Simulation summary

Within DFT-PBEsol, a hexagonal ordered ZnS0.5Se0.5(10-10) slab in No. 186 (16.8 Å film) is found to have a calculated smallest direct gap of 1.496 eV. Within PBE+D3(BJ), orthorhombic Mo3VS8 in No. 25 is found to have a lattice constant a of 3.148 Å, a lattice constant b of 11.85 Å and a lattice constant c of 5.458 Å. Cr in Im-3m was studied in DFT (LDA), where its density of states within about 0.2 eV of the Fermi level equals 0.701 states/eV per atom and its mean Fermi velocity equals 5.388 10⁵ m/s. The (11-20) surface of RhCo in R-3m (6.6 Å film) was studied in CHGNet 0.3.0 (machine-learned potential), where its surface energy equals 1.8 J/m². rhombohedral TiHfCN in No. 160 was studied in PET-MAD-S 1.6 (machine-learned potential), where its energy of formation equals -1.6 eV per atom. Within PW91, cubic NbC (niobium carbide) in No. 216 is found to have a calculated band gap of 0.0 eV. In the lab, NbC (Fm-3m) shows a band gap of 0 eV (a metal, no gap). Within PW91, the (11-20) surface of MgBC in P-6m2 (8.5 Å film) is found to have a density of states within about 0.2 eV of the Fermi level of 0.248 states/eV per atom. Within DFT-PBE, an orthorhombic HfPdSi(001) slab in No. 62 (3.8 Å film) is found to have a work function of 3.6 eV. The (100) surface of ZrCuSiAs in P4/nmm (5.5 Å film) was studied in SevenNet-l3i5 (machine-learned potential), where its surface energy equals 1.5 J/m². an ilmenite-type magnesium metagermanate(10-11) slab in No. 148 (8.2 Å film) was studied in RPBE, where its surface energy equals 1.3 J/m². The (111) surface plane of cubic Li2O (lithium oxide) in No. 225 (13.2 Å film) was studied in DFT (r2SCAN), where its electron affinity equals 0.7 eV. trigonal Pt4SSe6Te in No. 156 was studied in GFN1-xTB (tight binding), where its density of states within about 0.4 eV of the Fermi level equals 0.346 states/eV per atom. Within optB88-vdW, rhombohedral CuCrS2 (copper chromium disulfide) in No. 160 is found to have a largest spin moment on one atom of 2.784 μB. Experimentally, it has an ordered moment of 2.37 μB (for Cr, by neutron diffraction). Within DFT-PBEsol, a (110)-oriented film of NiFe (about 10 Å thick, with Mn for the outermost Fe) (remark: doubtful) is found to have a spin polarisation near the Fermi level of -42.32 %. Within DFT-PBE, the (11-20) surface plane of rhombohedral MgZrO3 (magnesium zirconate) in No. 161 (8.0 Å film) is found to have a surface energy of 1.4 J/m². a monoclinic Hf4AgCu(100) slab in No. 12 (17.0 Å film) was studied in DFT-PBEsol, where its density of states within about 0.2 eV of the Fermi level equals 1.161 states/eV per atom. Within DFT (LDA), N substituting for C (site 5 of 5) in W2Si3C5 in P3m1 (20% N) is found to have a density of states within about 0.4 eV of the Fermi level of 0.402 states/eV per atom. A (111)-oriented film of Al3Ag (about 9 Å thick, with In for the outermost Ag) was studied in DFT-PBEsol (remark: doubtful), where its density of states within about 0.2 eV of the Fermi level equals 0.442 states/eV per atom. A nanosheet of alpha-germanium selenide (3 layers) was studied in HSE06@PBE, where its electron affinity equals 3.4 eV. Experimentally, GeSe (Pnma) has an electron affinity of 4.27 eV (ionisation energy less the band gap). Within SevenNet-l3i5+D3(BJ) (machine-learned potential), a substitutional Sb impurity at the Zn site in HgI2-type zinc chloride (1 in 8) is found to have a substitution energy of 2.0 eV. Si3Ge3N8 in Pm was studied in DFT-PBE, where its mean distance from Ge to its 4 nearest neighbours equals 1.844 Å and its mean distance from Si to its 4 nearest neighbours equals 1.760 Å. A substitutional Sb impurity at the Si site (site 1 of 2) in trigonal ordered Sn0.5Si0.5C in No. 156 (1 in 8) was studied in DFT (LDA) (remark: doubtful: it includes the strain energy of another functional's geometry), where its substitution energy equals 3.3 eV. monoclinic TaSbNbVO10 in No. 6 was studied in DFT-PBEsol, where its mean distance from Ta to its 5 nearest neighbours equals 1.922 Å and its mean distance from Sb to its 5 nearest neighbours equals 1.950 Å. A neutral B monovacancy in trigonal AlBN2 in No. 156 (under -1% of biaxial strain in the (0001) plane, 36-atom cell) was studied in DFT-PBEsol (remark: doubtful: the moment doesn't fit the electron count, so bands are partly filled on this k-mesh), where its calculated widest gap near the Fermi level equals 3.570 eV and its calculated gap between filled and empty levels equals 0.000 eV.